{"compound": "Ga4Al3As7", "space_group": "Imm2", "system": "Si substituting for As (site 4 of 7), 1 in 14", "method": "HSE06", "substitution energy [eV]": 1.94}
{"compound": "copper zinc germanide Cu6Zn5Ge", "space_group": "P2/m, monoclinic", "system": "(001) surface plane, film 19.1 angstroms in thickness", "method": "r²SCAN", "work function [eV]": 4.76}
{"compound": "Sn3Ge8Si", "space_group": "P3m1", "system": "Ga substituting for Si, 1 in 4", "method": "LDA", "remark": "doubtful", "substitution energy [eV]": -0.23}
{"compound": "yttrium aluminum oxide Y4Al2O", "system": "thin (100)-oriented layer, about 11 Å thick, orientation given in the ordered crystal's axes, with scandium in place of the outermost yttrium", "method": "HSE12s", "calculated band gap [eV]": 0.00}
{"compound": "uranium copper phosphide UCu2P2", "space_group": "P-3m1, trigonal", "system": "(11-20) surface plane, film 7.7 angstroms in thickness", "method": "LDA", "remark": "doubtful: it includes the strain energy of another functional's geometry", "surface energy [J/m2]": 1.54}
{"compound": "zinc-blende aluminium nitride", "method": "optB86b-vdW", "shear modulus (Hill average) [GPa]": 121.8, "Young's modulus (Hill average) [GPa]": 303.4, "elastic constant C11 [GPa]": 287.8, "elastic constant C12 [GPa]": 154.4, "elastic constant C44 [GPa]": 182.1, "Poisson's ratio (Hill average)": 0.246, "expt.": "AlN (P63mc): shear modulus = 126 GPa (ceramic, hot-pressed), Poisson's ratio = 0.25 (ceramic, 298 K); AlN (hexagonal, P63mc): Young's modulus = 350 GPa (ceramic)"}
{"compound": "MnRh2In", "space_group": "P4/mmm", "system": "under -1% of biaxial strain in the (001) plane", "method": "SOGGA11", "density of states within about 0.4 eV of the Fermi level [states/eV per atom]": 0.646, "spin polarisation near the Fermi level [%]": 62.50, "largest spin moment on one atom [μB]": 3.412}
{"compound": "gadolinium orthoniobate", "space_group": "P2/c, monoclinic", "method": "HSE03", "calculated band gap [eV]": 4.63, "expt.": "GdNbO4 (monoclinic fergusonite, C2/c): band gap = 4.93 eV (powder, UV-vis diffuse reflectance)"}
{"compound": "scandium ruthenium silicide Sc4Ru3Si", "space_group": "P4/mmm, tetragonal", "system": "(110) surface plane, film 11.4 angstroms in thickness", "method": "optB88-vdW", "remark": "doubtful: it includes the strain energy of another functional's geometry", "surface energy [J/m2]": 1.86}
{"compound": "(110)-oriented alpha-iron disilicide surface", "system": "film 5.7 angstroms in thickness", "method": "r²SCAN", "surface energy [J/m2]": 2.02}
{"compound": "manganese aluminum silicide MnAlSi", "space_group": "I4mm, tetragonal", "system": "(110) surface plane, film 6.4 angstroms in thickness", "method": "vdW-DF-C09", "remark": "doubtful: it includes the strain energy of another functional's geometry", "surface energy [J/m2]": 2.29}
{"compound": "titanium gallium carbide Ti2GaC", "space_group": "R-3m, rhombohedral", "system": "neutral Ga-site vacancy (V_Ga), cell size N_atoms = 64", "method": "r2SCAN+SOC", "density of states within about 0.4 eV of the Fermi level [states/eV per atom]": 0.394}
{"compound": "AlSnO3", "space_group": "P-31m", "system": "Ge substituting for Al, 1 in 6", "method": "GGA-PBEsol", "calculated widest gap near the Fermi level [eV]": 1.460, "calculated gap between filled and empty levels [eV]": 0.000}
{"compound": "Y4SnBi2 intermetallic", "space_group": "I-42d, tetragonal", "system": "Al substitutional on Sn (Al_Sn), substituted fraction x = 1/4", "method": "PET-OMAD-S (machine-learned potential)", "substitution energy [eV]": 1.20}
{"compound": "In2BPAs2", "space_group": "Imm2", "system": "(100) surface, 7.6 Å film", "method": "HSE06", "electron affinity [eV]": 4.23}
{"compound": "Zr5Zn4Ga intermetallic", "space_group": "P4/mmm, tetragonal", "system": "(110) surface plane, film 8.7 angstroms in thickness", "method": "PET-MAD-S 1.6 (machine-learned potential)", "surface energy [J/m2]": 1.81}
{"compound": "(100)-oriented Cu2MgSiS4 surface", "space_group": "I-42m, tetragonal", "system": "film 13.4 angstroms in thickness", "method": "LDA", "remark": "doubtful: it includes the strain energy of another functional's geometry", "surface energy [J/m2]": 1.15}
{"compound": "Rb2ReI6", "space_group": "Fm-3m", "system": "(111) surface, 13.0 Å film", "method": "TASK", "remark": "not the ground state", "largest spin moment on one atom [μB]": 2.853}
{"compound": "AlOCl", "system": "sheet", "method": "MS2", "ionization energy [eV]": 8.40}
{"compound": "(11-20)-oriented α-gallium sesquioxide surface", "system": "film 10.0 angstroms in thickness", "method": "MACE-MPA-0 (machine-learned potential)", "surface energy [J/m2]": 1.32}
{"compound": "vanadium boride V3B2", "space_group": "P4/mbm, tetragonal", "system": "Co substitutional on vanadium (Co_V) (12-fold site), substituted fraction x = 1/18", "method": "GGA-PBEsol", "density of states within about 0.4 eV of the Fermi level [states/eV per atom]": 0.448, "spin polarisation near the Fermi level [%]": -0.69, "net spin moment of the cell [μB]": 1.53, "largest spin moment on one atom [μB]": 0.959}
{"compound": "InGa4NAs4", "space_group": "R3m", "method": "GGA-PBEsol", "formation energy [eV/atom]": -0.21}
{"compound": "NiAs-type AlAs", "space_group": "P63/mmc", "system": "Mn substituting for Al, 1 in 18", "method": "rMS-RPBEl", "spin polarisation near the Fermi level [%]": 18.73, "net spin moment of the cell [μB]": 3.498, "largest spin moment on one atom [μB]": 3.718}
{"compound": "Zn3Ta2O8", "space_group": "C2/c", "system": "Zr substituting for Ta, 1 in 4", "method": "r²SCAN", "lattice constant a [Å]": 8.916, "lattice constant b [Å]": 8.451, "lattice constant c [Å]": 9.594, "mean distance from the doped site to its 6 nearest neighbours [Å]": 2.101, "change in volume per atom [%]": 1.420}